r2SCAN predicts that Zr2Pt2GaSb in I-42d, #122 has a unit cell dimension a of 6.292 Å, a lattice parameter c of 12.56 Å, a volumetric mass density of 10.20 g/cm^3 and a mean nearest-neighbour distance of 2.684 Å.
HSE06 gives Na2H2ClF3 in Pm, #6 (biaxially strained by +3% in the (001) plane) a unit cell dimension a of 5.072 Å, a lattice parameter b of 3.755 Å, a lattice parameter c of 6.568 Å, a volumetric mass density of 1.864 g/cm^3, a mean nearest-neighbour distance of 1.472 Å and a minimum first-shell distance around Na of 2.256 Å.
HSE06+D3 gives InGaSe2 in P3m1, #156 a unit cell dimension a of 3.885 Å, a lattice parameter c of 16.78 Å, a volumetric mass density of 5.185 g/cm^3, a mean nearest-neighbour distance of 2.553 Å, a minimum first-shell distance around In of 2.607 Å and a largest In–ligand distance in the first coordination shell of 2.623 Å.
r2SCAN gives In2Al2N3Sb in Pm, #6 a unit cell dimension a of 5.885 Å, a lattice parameter b of 3.509 Å, a lattice parameter c of 6.443 Å, a volumetric mass density of 5.584 g/cm^3, a mean nearest-neighbour distance of 2.043 Å and a conventional-cell β of 91.00 degrees.
r2SCAN predicts that SrSc2O4 in Ama2 has a unit cell dimension a of 8.751 Å, a lattice parameter b of 9.475 Å, a lattice parameter c of 5.739 Å, a volumetric mass density of 3.371 g/cm^3, a mean nearest-neighbour distance of 2.035 Å and a minimum first-shell distance around Sr of 2.437 Å. Experiment gives SrSc2O4 (Pnma) a density of 4.59 g/cm³.
HSE06 predicts that Ba3Sr3P3ICl2 in Cm (-2.4% biaxial strain in the (001) plane) has a unit cell dimension a of 7.734 Å, a lattice parameter b of 13.39 Å, a lattice parameter c of 8.221 Å, a volumetric mass density of 3.965 g/cm^3, a mean nearest-neighbour distance of 3.081 Å and a minimum first-shell distance around Cl of 3.300 Å.
r2SCAN predicts that Ti4AlSiN2 in P-6m2, #187 has a unit cell dimension a of 2.974 Å, a lattice parameter c of 13.21 Å, a volumetric mass density of 4.505 g/cm^3 and a mean nearest-neighbour distance of 2.242 Å.
r2SCAN predicts that NaYSeTe in I2_12_12_1, #24 (biaxially strained by -0.8% in the (001) plane) has a unit cell dimension a of 7.443 Å, a lattice parameter b of 7.499 Å, a lattice parameter c of 9.777 Å, a volumetric mass density of 3.876 g/cm^3, a mean nearest-neighbour distance of 2.823 Å and a minimum first-shell distance around Te of 2.957 Å.
HSE06+D3 gives PCl3 (phosphorus(III) chloride) in P6_3, #173 (pressure: 1.5 GPa) a unit cell dimension a of 6.275 Å, a lattice parameter c of 6.329 Å, a volumetric mass density of 2.113 g/cm^3, a mean nearest-neighbour distance of 2.039 Å, a minimum first-shell distance around Cl of 2.039 Å and a largest Cl–ligand distance in the first coordination shell of 2.039 Å.
PBEsol gives rocksaline MgMoN2 (biaxially strained by +3% in the (0001) plane) a unit cell dimension a of 2.984 Å, a lattice parameter c of 10.41 Å, a volumetric mass density of 6.138 g/cm^3, a mean nearest-neighbour distance of 2.148 Å, a minimum first-shell distance around N of 2.137 Å and a largest N–ligand distance in the first coordination shell of 2.180 Å. In the lab, unstrained MgMoN2 (P63/mmc) shows a = 2.924 Å (powder XRD).
r2SCAN+D3(BJ) gives InGaO3 in Cmc2_1, #36 (under uniaxial strain of -1.5% in the [100] direction) a unit cell dimension a of 3.211 Å, a lattice parameter b of 14.86 Å, a lattice parameter c of 5.160 Å, a volumetric mass density of 6.273 g/cm^3, a mean nearest-neighbour distance of 1.906 Å and a minimum first-shell distance around Ga of 1.803 Å.
r2SCAN predicts that In5NP4 in R3m (+1.5% uniaxial strain along [0001]) has a unit cell dimension a of 4.041 Å, a lattice parameter c of 50.51 Å, a volumetric mass density of 4.966 g/cm^3, a mean nearest-neighbour distance of 2.441 Å, a minimum first-shell distance around In of 2.180 Å and a largest In–ligand distance in the first coordination shell of 2.576 Å.